{"compound": "tetragonal GdScSi", "space_group": "I4/mmm, tetragonal", "method": "GGA-PBEsol", "lattice constant a [Å]": 4.166, "lattice constant c [Å]": 15.45, "density [g/cm³]": 5.704, "mean distance to the nearest neighbour [Å]": 2.909, "shortest distance between two atoms [Å]": 2.845, "observed": "a = 4.234, c = 15.443 Å (powder X-ray diffraction)"}
{"compound": "LaSc2O4", "space_group": "I41/amd", "method": "r²SCAN", "lattice constant a [Å]": 6.564, "lattice constant c [Å]": 9.294}
{"compound": "cubic Eu2Hf2O7", "space_group": "Fd-3m, cubic", "method": "GGA-PBEsol", "lattice constant a [Å]": 10.52}
{"compound": "trigonal SnSb4Te7", "space_group": "P-3m1, trigonal", "system": "Ge substituting for Sb (site 1 of 2), on 1 of 12 sublattice sites", "method": "r2SCAN+rVV10", "lattice constant a [Å]": 4.286, "lattice constant c [Å]": 24.14, "mean distance from the doped site to its 6 nearest neighbours [Å]": 3.028, "change in volume per atom [%]": -1.636}
{"compound": "monoclinic InNbO4", "system": "Bi substituting for Nb, on 1 of 4 sublattice sites", "method": "HSE", "lattice constant a [Å]": 4.868, "lattice constant b [Å]": 5.820, "lattice constant c [Å]": 5.190, "mean distance from the doped site to its 6 nearest neighbours [Å]": 2.086, "change in volume per atom [%]": 2.000}
{"compound": "trigonal AgAl5", "space_group": "P3m1, trigonal", "system": "Au substituting for Ag (site 2 of 2), on 1 of 8 sublattice sites", "method": "r²SCAN", "lattice constant a [Å]": 2.861, "lattice constant c [Å]": 27.41, "mean distance from the doped site to its 12 nearest neighbours [Å]": 2.826, "change in volume per atom [%]": 0.015}
{"compound": "tetragonal Sc3MnRu2", "space_group": "P4/mmm, tetragonal", "method": "GGA-PBEsol", "lattice constant a [Å]": 3.207, "lattice constant c [Å]": 9.525, "density [g/cm³]": 6.645, "mean distance to the nearest neighbour [Å]": 2.730, "mean distance from Sc to its 14 nearest neighbours [Å]": 2.952}
{"compound": "tetragonal In2TeS4", "space_group": "I4/m, tetragonal", "method": "HSE", "lattice constant a [Å]": 7.504, "lattice constant c [Å]": 6.802, "density [g/cm³]": 4.209, "mean distance to the nearest neighbour [Å]": 2.517, "mean distance from Te to its 4 nearest neighbours [Å]": 2.684}
{"compound": "tetragonal BaLa2FeS5", "space_group": "I4/mcm, tetragonal", "system": "Cr substituting for Fe, on 1 of 4 sublattice sites", "method": "r²SCAN", "lattice constant a [Å]": 8.000, "lattice constant c [Å]": 13.67, "mean distance from the doped site to its 4 nearest neighbours [Å]": 2.309, "change in volume per atom [%]": 0.841}
{"compound": "UCu2Si2", "space_group": "P4/nmm", "method": "GGA-PBEsol", "lattice constant a [Å]": 3.997, "lattice constant c [Å]": 9.513, "density [g/cm³]": 9.206, "mean distance to the nearest neighbour [Å]": 2.457, "mean distance from U to its 16 nearest neighbours [Å]": 3.077}
{"compound": "Ca3LaPd4", "space_group": "P4/mmm", "system": "Ba substituting for La, 1 in 4", "method": "r²SCAN", "lattice constant a [Å]": 3.579, "lattice constant c [Å]": 14.08, "mean distance from the doped site to its 8 nearest neighbours [Å]": 3.290, "change in volume per atom [%]": 0.688}
{"compound": "WMoSSe3", "space_group": "Pm", "method": "HSE06+D3", "lattice constant a [Å]": 5.602, "lattice constant b [Å]": 3.234, "lattice constant c [Å]": 6.781, "density [g/cm³]": 7.713, "mean distance to the nearest neighbour [Å]": 2.450, "mean distance from Se to its 3 nearest neighbours [Å]": 2.508}